According to PBEsol, Li2ZnBr2Cl2 (Cmm2) has an atomic volume of 24.5 Å³ per atom.

At the OFR2 level, tetragonal Au3InBi2 (No. 139) (remark: doubtful) shows a mean density of states in a window of roughly ±0.2 eV centred on E_F of 0.469 states/eV per atom.

According to PET-OMat-S (machine-learned potential), SrCo3Ga2 (P6/mmm) has a wavenumber of the lowest-lying optical phonon at the Brillouin zone centre (negative if imaginary) of 54.28 cm-1.

In the lab, unstrained Ba2LaRuO6 (P-1) shows a volume of 15.59 Å³/atom (diffraction). At the PET-OMat-S+D3(BJ) (machine-learned potential) level, rhombohedral Ba2LaRuO6 (No. 148) (-1% uniaxial strain along [0001]) (remark: not the ground state) shows an atomic volume of 15.7 Å³ per atom.

According to PBEsol, CdMgSSe (R3m) (-0.75% biaxial strain in the (0001) plane) (remark: doubtful) has a relative permittivity ε_r (electronic contribution, averaged over directions) of 5.638 and a n_avg (long-wavelength limit, mean over directions) of 2.374.

At the AM05 level, trigonal ordered BeCd0.5Zn0.5Te2 (No. 156) shows a calculated minimum vertical band gap of 1.335 eV.

According to r2SCAN+rVV10, rhombohedral graphite (C) (-2% uniaxial strain along [11-20]) has an E(ε) − E(0) of 12.14 meV per atom and a uniaxial stress (tension positive) of -22.64 GPa.

According to PBEsol, orthorhombic InSnF5 (No. 71) (-0.75% biaxial strain in the (001) plane) (remark: without LO-TO splitting) has a maximum zone-center phonon frequency (no LO-TO splitting) of 557 cm-1.